crystal & symmetry & system & experimental value & method & remark & result \\
\hline
Bi$_{3}$SbSe$_{3}$Te$_{3}$ & Cm, No. 8 & As$_\text{Bi}$ (site 1 of 3), substitution level 1/12 & - & r2SCAN+D3(BJ) & - & substitution energy 0.8 eV \\
ZnTe & P6$_{4}$22, No. 181 & (11$\bar{2}$0)-oriented surface, film thickness 9.2 Å & bulk ZnTe (cubic, F-43m): band gap = 2.2 eV (298 K) & r2SCAN meta-GGA & - & calculated band gap 0.9 eV \\
MgZn$_{2}$O$_{3}$ & Cc, No. 9 & (010)-oriented surface, film thickness 14.5 Å & MgZn2O3 (alloy, P63mc): band gap = 3.99 eV (film, optical transmission) & HISS & - & calculated smallest direct gap 4.218 eV \\
CrAlF6 & R-3 & (11-20) surface, 7.4 Å film & - & HSE06 hybrid DFT & - & net spin moment 0.4 μB/atom \\
Ru2RhCoAl4 & R3m & (11-20) surface, 6.2 Å film & - & HSE06 hybrid DFT & doubtful: it includes the strain energy of another functional's geometry & surface energy σ 2.5 J/m^2 \\
NbW$_{3}$S$_{6}$Se$_{2}$ & P$\bar{6}$m2, No. 187 & W$_\text{i}^{0}$, supercell size: 36 atoms, reference: pure elements & - & DFT-LDA & doubtful: it includes the strain energy of another functional's geometry & energy of formation 1.4 eV \\
Pb$_{5}$S$_{2}$SeTe$_{2}$ & Imm2, No. 44 & (010)-oriented surface, film thickness 9.3 Å & - & HSE06 hybrid DFT & - & calculated smallest direct gap 1.477 eV \\
Au$_{4}$Ag$_{7}$Sb & C2/m, No. 12 & - & - & r2SCAN meta-GGA & - & a-axis lattice constant 9.292 Å; unit-cell edge length b 4.166 Å; c-axis lattice parameter 11.87 Å \\
wurtzite CdSe & P6$_{3}$mc, No. 186 & Be$_\text{Cd}$, with 25% beryllium & undoped CdSe (α, P63mc): band gap = 1.74 eV (298 K) & HSE12s & - & calculated widest band gap in the vicinity of the Fermi level 1.928 eV; calculated electronic gap between occupied and empty levels 1.928 eV \\
stannite-type Cu$_{2}$ZnSiTe$_{4}$ & - & B$_\text{Si}$, substitution level 1/4 & - & r2SCAN meta-GGA & - & substitution energy 1.1 eV \\
Cd4ZnS5 & R3m & (11-20) surface, 8.1 Å film & - & r2SCAN meta-GGA & - & calculated smallest direct gap 2.201 eV \\
KPF$_{6}$ & R$\bar{3}$, No. 148 & (11$\bar{2}$0)-oriented surface, film thickness 7.3 Å & - & DFT (PBEsol) & - & electron affinity χ 1.8 eV \\
RaMnSbF & P4/nmm & (100) surface, 9.0 Å film & - & HSE03 & not the ground state & net spin moment 1.0 μB/atom \\
Ni$_{3}$Al$_{3}$Ga & R$\bar{3}$m, No. 166 & - & - & DFT (PBEsol) & - & average volume per atom 13 Å^3/atom \\
ReMo4S9Te & Cm, monoclinic & atomically thin sheet, thickness of 2 layers & - & DFT-LDA & - & calculated band gap 0.0 eV \\
NaSrVF6 & P312 & neutral F vacancy, 27-atom cell & - & PBE0 & doubtful & calculated widest band gap in the vicinity of the Fermi level 3.270 eV \\
Cu$_{2}$ZnSiSSe$_{3}$ & Cm, No. 8 & (010)-oriented surface, film thickness 3.8 Å & - & DFT-LDA & - & VBM depth below vacuum 5.5 eV \\
Rb$_{2}$N$_{3}$I & P4/mbm, No. 127 & (100)-oriented surface, film thickness 9.3 Å & - & HSE06 hybrid DFT & - & surface energy σ 0.1 J/m^2 \\
Sc$_{4}$NbCo$_{5}$ & P4/mmm, No. 123 & (110)-oriented surface, film thickness 8.7 Å & - & r2SCAN meta-GGA & - & net spin moment 0.2 μB/atom \\
SrLaAuSTe$_{2}$ & Cmcm, No. 63 & Na$_\text{Sr}$, substitution level 1/6 & - & SevenNet-0 (machine-learned potential) & - & substitution energy 1.7 eV \\
Ti$_{4}$WAl$_{2}$C$_{3}$ & R3m, No. 160 & v$_\text{W}^{0}$, 40-site supercell & - & DFT (PBEsol) & - & density of states within about 0.4 eV of the Fermi energy 0.361 states/eV per atom \\
LaLuSc2O6 & Imm2 & Cl substituting for O (site 3 of 3), 1 in 18 & - & HSE06 hybrid DFT & - & calculated widest band gap in the vicinity of the Fermi level 5.255 eV; calculated electronic gap between occupied and empty levels 0.000 eV \\
In$_{2}$S$_{3}$ & I4$_{1}$/amd, No. 141 & As$_\text{S}$ (site 1 of 3), substitution level 1/24 & undoped In2S3 (I41/amd): band gap = 1.96 eV & r2SCAN+rVV10 & doubtful & calculated widest band gap in the vicinity of the Fermi level 0.867 eV \\
HgP$_{2}$ & Cm, No. 8 & (11$\bar{2}$0)-oriented surface, film thickness 8.3 Å & - & HSE06 hybrid DFT & - & calculated band gap 0.0 eV \\